Simulation summary

[r2SCAN] Ca2Pt3O8 in R-3m: volume = 13.2 Å³/atom; vs measured: volume = 13.13 Å³/atom (diffraction)
[r2SCAN] Hf2Nb2C3As2 in R-3m: volume = 14.4 Å³/atom
[r2SCAN] RbTlF4 in Pbcm, no. 57: volume = 18.1 Å³/atom
[r2SCAN] monoclinic ZnWO4: volume = 11.0 Å³/atom; vs measured: volume = 11.07 Å³/atom (293 K, diffraction)
[r2SCAN] Ni2BeSi in Pmn21, no. 31: volume = 9.9 Å³/atom
[r2SCAN] KTi6Ru6Al2Bi2 in P-4m2, no. 115: volume = 18.3 Å³/atom
[r2SCAN] Nd16O25 in R3, no. 146: volume = 17.0 Å³/atom
[r2SCAN] Hf4GaSn2N2 in P63/mmc, no. 194: volume = 18.0 Å³/atom
[HSE06+D3] ScSbO2S in Pnma: volume = 15.9 Å³/atom
[r2SCAN] Ni3Sn-type MoRh3: volume = 14.0 Å³/atom; vs measured: volume = 14.02 Å³/atom (diffraction)
[r2SCAN] Sc5In7Sn8 in P4/m, no. 83: volume = 23.6 Å³/atom
[r2SCAN] ReCoB in Pnma, no. 62: volume = 9.8 Å³/atom; vs measured: volume = 9.94 Å³/atom (diffraction)
[r2SCAN] Ni6IrAl6Si2 in R3m: volume = 12.4 Å³/atom
[r2SCAN] LiBeGa3As4 in I222, no. 23: volume = 19.8 Å³/atom
[r²SCAN+rVV10] RbSnTe2 in I-42m, no. 121: volume = 37.3 Å³/atom
[r2SCAN] ZrTa2B4Bi2 in Immm, no. 71: volume = 15.7 Å³/atom
[r2SCAN] Ni3Cu7Ge2 in P-3m1, no. 164: volume = 11.7 Å³/atom
[HSE06] LiTaO3 in Pnma: volume = 10.3 Å³/atom; vs measured: LiTaO3 (R3c): volume = 10.56 Å³/atom (diffraction)
[r²SCAN+rVV10] Sc3As2S in Immm, no. 71: volume = 19.4 Å³/atom
[r2SCAN] BaSrTiGeO6 in F-43m, no. 216: volume = 11.9 Å³/atom
[r2SCAN] Pt11Ge6 in Amm2, no. 38: volume = 16.1 Å³/atom
[r2SCAN] Ti7Ta2Pd11 in P4mm, no. 99, no spin: volume = 15.8 Å³/atom
[r²SCAN+rVV10] Pd2SbTe2 in P63/mmc, no. 194: volume = 23.0 Å³/atom
[HSE06] ordered BeSe0.75S0.25 in P3m1, no. 156: volume = 16.4 Å³/atom
[r2SCAN] Zr2TiSi2 in P4/mbm, no. 127: volume = 17.8 Å³/atom
[r²SCAN+rVV10] TlPr4Te3 in I4/mmm, no. 139: volume = 32.8 Å³/atom
[r²SCAN+rVV10] TlInTeO6 in P321, no. 150: volume = 12.8 Å³/atom
[r2SCAN] Ni2PdGe2 in P4/nmm, no. 129: volume = 14.9 Å³/atom
[r²SCAN+rVV10] SiO2 in P-1, no. 2: volume = 16.8 Å³/atom; vs measured: SiO2 (P3121): volume = 12.58 Å³/atom (diffraction)
[r2SCAN] Ba3Ru4O16 in P-4, no. 81: volume = 17.4 Å³/atom
[r2SCAN] Fe2AlB2 in Pbam, no. 55: volume = 8.9 Å³/atom; vs measured: Fe2AlB2 (Cmmm): volume = 9.28 Å³/atom (diffraction)
[r2SCAN] BaLaSc6Au8Ge8 in P3, no. 143: volume = 20.4 Å³/atom